With PBE+D3(BJ), we obtain for AuGaBr4 (space group C2/m) (external pressure of 3 GPa) a cell volume per atom of 24.9 Å^3/atom. With DFT (PBE), we obtain for rock-salt ZrN (space group Fm-3m) (+3% uniaxial strain along [001], other dimensions held) a Fermi-level density of states of 0.356 states/eV per atom, an average v_F of 9.589 10⁵ m/s, a ΔE vs. the undeformed cell of 15.80 meV per atom and a stress along the uniaxial loading direction (positive for tension) of 13.22 GPa. Calculations on RuSi (ruthenium monosilicide) (space group P4/nmm) with PET-OMAD-S (machine-learned potential) yield a total energy with respect to the P213 structure of 177.4 meV per atom. With DFT (PBEsol), we obtain for Ru3Ag (space group Cmmm) a lowest optical phonon frequency at Γ (imaginary shown as negative) of -60.20 cm-1. With DFT (PBEsol), we obtain for Mg4CuO5 (space group I4/mmm) (ε_biax = +1% in the (001) plane) a perpendicular strain ε_⊥ along the (001) normal of -0.751 %. Experimentally, unstrained K3NbO8 (I-42m) has a = 6.803 Å (powder X-ray diffraction). With DFT (PBEsol), we obtain for K3NbO8 (space group I-42m) (ε_biax = +1% in the (110) plane) a unit cell dimension a of 6.797 Å, a c lattice constant of 7.842 Å, a mass density of 3.101 g/cc, an avg. NN distance r_NN of 1.829 Å, a smallest first-neighbour distance of oxygen of 1.488 Å and a maximum first-shell bond length around oxygen of 1.488 Å. Experiment gives unstrained HgS (cubic, F-43m) a C12 of 62.2 GPa and a C44 of 26.4 GPa. Experiment gives unstrained HgS (β, F-43m) a C11 of 81.3 GPa (300 K). Calculations on metacinnabar (mercuric sulfide) (lattice fixed to that of CdS) with DFT (PBEsol) yield a shear modulus (VRH average) of 14.69 GPa, an aggregate Young's modulus Y (VRH) of 41.21 GPa, an elastic constant C11 of 80.33 GPa, an elastic constant C12 of 65.65 GPa, an elastic constant C44 of 23.30 GPa and a ν_H of 0.403. With DFT (PBEsol), we obtain for ZnP2O6 (zinc metaphosphate) (space group C2/c) a calculated band gap of 4.78 eV. Calculations on B3NPAs (space group P3m1) with DFT (r2SCAN) yield a mass density of 4.044 g/cc, an avg. NN distance r_NN of 1.797 Å, a unit cell dimension a of 3.085 Å, a c lattice constant of 15.18 Å and an average distance from the B site to the atoms in its nearest-neighbour shell of 1.878 Å. With PBE+D3(BJ), we obtain for In2TeSe (space group R3m) (ε_biax = -3% in the (0001) plane) a lowest optical phonon frequency at Γ (imaginary shown as negative) of 33.87 cm-1. Calculations on Al4AsSb3 (space group R3m) (ε_biax = +1% in the (0001) plane) with PBE0 yield a calculated minimum direct energy gap of 1.712 eV. With DFT (r2SCAN), we obtain for RhCu2Al3 (space group Fmm2) a cell volume per atom of 13.7 Å^3/atom. Calculations on BaPbZr2O6 (space group Pmm2) with DFT (PBEsol) yield a unit cell dimension a of 4.149 Å, a length of lattice vector b of 5.882 Å, a c lattice constant of 5.931 Å, a mass density of 7.146 g/cc, an avg. NN distance r_NN of 2.161 Å and a smallest first-neighbour distance of zirconium of 2.003 Å. With DFT (PBEsol), we obtain for Ga3Al (space group P4/mmm) (remark: doubtful) an average v_F of 11.79 10⁵ m/s. Calculations on Ag (elemental silver) (space group C2/m) (+2.4% (001) biaxial strain, out-of-plane dimension fixed) with MS2 yield a near-Fermi-level density of states (DOS, window half-width ≈ 0.2 eV) of 0.282 states/eV per atom and an average v_F of 13.76 10⁵ m/s. With DFT (PBEsol), we obtain for Mn2FeTe3 (space group R-3c) (ε_biax = -1.5% in the (0001) plane) a perpendicular strain ε_⊥ along the (0001) normal of 0.726 %. Calculations on Co5Ni5B2 (space group F-43m) with DFT (PBE) yield a magnetization M of 0.68 μ_B/atom. Calculations on In2GaAlN4 (space group I-4) with PW91 yield a calculated band gap of 0.84 eV. With DFT (PBE), we obtain for Cu2ZnSiO4 (space group P-3m1) a magnetization M of 0.04 μ_B/atom. With SevenNet-l3i5 (machine-learned potential), we obtain for GdFeCoGe2 (space group I-4m2) a cell volume per atom of 16.2 Å^3/atom. With DFT (LDA), we obtain for WS2 (tungsten disulphide) (space group Pa-3) (remark: doubtful: it includes the strain energy of another functional's geometry) a ΔE relative to 2H of 642.4 meV per atom. With DFT (PBE), we obtain for Hf3ZrO8 (space group Amm2) a maximum first-shell bond length around oxygen of 2.079 Å. Calculations on CdZnAs4 (space group F222) with hybrid DFT (HSE06) yield a calculated minimum direct energy gap of 1.454 eV. Experiment gives AlN (P63mc) a shear modulus of 131 GPa, a Young's modulus of 350 GPa (hexagonal, ceramic, approximate), a C11 of 410 GPa, a C12 of 149 GPa and a C13 of 98.9 GPa (single crystal, 300 K). Calculations on wurtzite aluminum nitride with DFT (PBEsol) yield a shear modulus (VRH average) of 119.8 GPa, an aggregate Young's modulus Y (VRH) of 300.1 GPa, an elastic constant C11 of 381.4 GPa, an elastic constant C12 of 137.7 GPa and an elastic constant C13 of 107.4 GPa.